First-principles data

Calculations on Nb2Mo5 (I4/mmm) with DFT (r2SCAN) yield a volume per atom of 16.2 Å^3/atom.

With hybrid DFT (HSE06), we obtain for orthorhombic Ag3Sn ((100) in-plane biaxial strain of -1%) a volume per atom of 18.9 Å^3/atom. When unstrained Ag3Sn (Pmmn) is measured, the volume is 18.49 Å³/atom (diffraction).

Calculations on MgCdPb2O4 (Pmm2) with r2SCAN+D3(BJ) yield a volume per atom of 17.3 Å^3/atom.

Calculations on RhGa (P2_13) ((001) in-plane biaxial strain of +2%) with DFT (PBEsol) yield a volume per atom of 14.2 Å^3/atom. As measured, unstrained RhGa (Pm-3m) has a volume of 13.55 Å³/atom (diffraction).

With HSEsol, we obtain for Pd2AuSn (P4/mmm) (remark: doubtful: it relaxed to a cell whose proportions differ from the given one's by over 8%) a volume per atom of 16.3 Å^3/atom.

With TM, we obtain for TiIrGe (P-62m) a volume per atom of 15.1 Å^3/atom.

Calculations on Ti3MoAl2 (P4/mmm) with WC yield a volume per atom of 15.8 Å^3/atom.

With LDA+U, we obtain for Sr2UP2O10 (C2/m) a volume per atom of 13.3 Å^3/atom.

Calculations on Y2S2Se (R-3m) with optB88-vdW yield a volume per atom of 26.4 Å^3/atom.

With DFT (PBEsol), we obtain for Sc3PbB (Pm-3m) a volume per atom of 19.9 Å^3/atom. Experiment gives it a volume of 19.75 Å³/atom (diffraction).

Calculations on Cd8Al (I4/mmm) with PET-OMat-S (machine-learned potential) yield a volume per atom of 22.3 Å^3/atom.

Calculations on chalcopyrite AgGaS2 (I-42d) with PET-MAD-S 1.6+D3(BJ) (machine-learned potential) yield a volume per atom of 21.2 Å^3/atom. Experiment gives it a volume of 21.15 Å³/atom (diffraction).

With PBEsol+D3, we obtain for Ga3SbAs2 (I-4m2) a volume per atom of 24.7 Å^3/atom.

Calculations on TiSiGe (Amm2) ((010) in-plane biaxial strain of -1.5%) with DFT (PBEsol) yield a volume per atom of 14.5 Å^3/atom.

With DFT (r2SCAN), we obtain for YPdGeSi (Cmcm) ((010) in-plane biaxial strain of +1.5%) a volume per atom of 18.9 Å^3/atom.

Calculations on CdHg3Ge2Si2P8 (C2) with DFT (r2SCAN) yield a volume per atom of 22.1 Å^3/atom.